With PET-OMat-S (machine-learned potential), we obtain for IrCuAl$_4$ (I422) (remark: without LO-TO splitting) a highest Γ-point phonon frequency of 329 1/cm. With r2SCAN, we obtain for a two-dimensional (2D) nanosheet of Al$_4$Se$_3$S (remark: doubtful) a conduction-band effective mass of 0.55 mₑ. With revPBE, we obtain for PdAgCu$_2$ (P4/mmm) (remark: doubtful: it includes the strain energy of another functional's geometry) an E$_f$ of 0.00 eV atom⁻¹. Calculations on SnSSe (P$\bar{3}$m1) with PBE+D3(BJ) (remark: doubtful) yield a static dielectric constant of 18.3. With PBE0, we obtain for Sc$_2$Ga$_3$AlN$_6$ (P3m1) a computed energy gap of 3.35 eV. With PBE+D3(BJ), we obtain for SnGe2Si3N8 (Pm) (+2% uniaxial strain along [001], other dimensions held) a strain energy of 4.249 meV atom⁻¹ and a uniaxial stress (tension positive) of 5.666 GPa. With PET-MAD-S 1.6 (machine-learned potential), we obtain for InBAl$_2$N$_4$ (P3m1) a cell volume per atom of 10.5 Å^3/atom. Calculations on Ba2RuSnO6 (P4/mmm) (-2% uniaxial strain along [100]) with revTPSS yield an electronic density of states near the Fermi level (within about 0.2 eV) of 0.257 states/eV per atom, a spin polarization P close to the Fermi level of -77.63 % and a maximum atom-resolved spin moment of 1.452 Bohr magnetons. With PET-OMat-S+D3(BJ) (machine-learned potential), we obtain for InGa$_3$Al$_2$N$_6$ (Cm) (ε$_{biax}$ = -2% in the (001) plane) a strain energy of 9.703 meV atom⁻¹ and an average in-plane normal stress (+ tensile, − compressive) of -6.782 GPa. With HSE06@PBE, we obtain for SiO2 (I4/mmm) a computed direct gap E$_g$,dir of 7.195 eV. In the lab, SiO2 (P42/mnm) shows an optical gap of 8.75 eV (single crystal, 290 K, optical absorption threshold). With PBEsol, we obtain for a two-dimensional (2D) nanosheet of PbO (remark: doubtful: two programs disagree under PBEsol) a hole eff. mass (directional harmonic avg.) of 0.556 mₑ. Calculations on HfSi$_2$Ge$_3$ (Cm) with r2SCAN yield a cell volume per atom of 20.7 Å^3/atom. Calculations on BaSrZrTiO6 (F-43m) (+2% biaxial strain in the (001) plane) with optB88-vdW yield a strain energy of 10.78 meV atom⁻¹ and an average in-plane normal stress (+ tensile, − compressive) of 6.358 GPa. Calculations on corundum-type Mg4Ta2O9 (P-3c1) (+1.5% biaxial strain in the (11-20) plane) with PET-OMat-S (machine-learned potential) yield a strain energy of 4.119 meV atom⁻¹ and an average in-plane normal stress (+ tensile, − compressive) of 3.880 GPa. With PET-OMat-S (machine-learned potential), we obtain for PtNiTe2 (P-3m1) a lowest ω$_{opt}$(Γ) (< 0 if imaginary) of 52.12 1/cm. Calculations on SbB$_2$N$_3$ (Cm) (at the lattice parameters of AlB$_2$N$_3$) with PBE yield a computed energy gap of 0.00 eV. Calculations on Ba3In2O5F2 (I4/mmm) with HSE03 yield a computed direct gap E$_g$,dir of 4.184 eV. With MACE-MPA-0+D3(BJ) (machine-learned potential), we obtain for In3GaP4 (P-43m) an E$_f$ of -0.22 eV atom⁻¹. With LDA, we obtain for GeSi$_3$O$_8$ (C2) (external pressure of 16 GPa) (remark: without LO-TO splitting) a highest Γ-point phonon frequency of 1117 1/cm. Calculations on Sc$_6$GaAlN$_8$ (P3m1) with MACE-MPA-0 (machine-learned potential) (remark: doubtful) yield a Voigt–Reuss–Hill shear modulus of 71.90 GPa, a Young's modulus (Voigt–Reuss–Hill average) of 187.1 GPa, a C11 of 218.2 GPa, a C12 of 141.9 GPa, a C13 of 98.25 GPa and a C33 of 299.1 GPa. Calculations on Sc3Al2N5 (Immm) with r2SCAN (remark: doubtful: it includes the strain energy of another functional's geometry) yield an E$_f$ of -1.83 eV atom⁻¹. Calculations on Cd$_2$Zn$_6$S$_7$Se (Cm) (biaxially strained by +1.5% in the (010) plane, cell otherwise fixed) with PET-MAD-S 1.6 (machine-learned potential) yield a strain energy of 4.714 meV atom⁻¹ and an average in-plane normal stress (+ tensile, − compressive) of 2.277 GPa. Calculations on Cs2GeI6 (Fm-3m) with SevenNet-0 (machine-learned potential) yield a cell volume per atom of 45.4 Å^3/atom. With r2SCAN, we obtain for the barium strontium hafnium oxide BaSrHf2O6 (Pmm2) (+3% biaxial strain in the (100) plane) a computed direct gap E$_g$,dir of 4.439 eV.